Simulation summary

## germanium carbide (GeC) (space group P3m1)
SevenNet-l3i5+D3(BJ) (machine-learned potential) results
volume: 11.9 Å³ per atom

## ZrHf3Si4 (space group Cmc2_1), ordered, space group Cmc21, 50% unlike pairs
r2SCAN results
volume: 17.1 Å³ per atom

## RuCo3Si8 (space group Cmmm)
GFN1-xTB (tight binding) results
volume: 14.4 Å³ per atom

## Sn3GeO4 (space group Cm)
rev-vdW-DF2 results
volume: 17.2 Å³ per atom

## Fe6CoPt (space group P4/mmm), +1.6% biaxial strain in the (100) plane
PET-OMat-S (machine-learned potential) results
volume: 12.6 Å³ per atom

## Ni3In2Bi2 (space group C2/m), +4.5% biaxial strain in the (100) plane
PBEsol results
volume: 19.7 Å³ per atom

## CdZnO2 (space group P-4m2)
LDA results
volume: 13.4 Å³ per atom

## RbAgO (space group I4/mmm)
PBE results
volume: 25.6 Å³ per atom
lab value: volume = 23.74 Å³/atom (diffraction)

## zirconium diphosphide (ZrP2) (space group Pnma), +3% [010] uniaxial strain
MACE-MPA-0 (machine-learned potential) results
volume: 16.5 Å³ per atom
lab value: unstrained ZrP2 (Pnma): volume = 16.69 Å³/atom (diffraction)

## gallium(III) antimonide (GaSb) (space group P4/nmm)
LDA results
volume: 22.6 Å³ per atom

## tsumoite (bismuth monotelluride), (0001) biaxial strain, ε = +0.8%
GFN1-xTB (tight binding) results
volume: 31.0 Å³ per atom
lab value: unstrained BiTe (P-3m1): volume = 33.94 Å³/atom (diffraction)

## Hf3GeO8 (space group P-4m2)
PBEsol results
volume: 10.6 Å³ per atom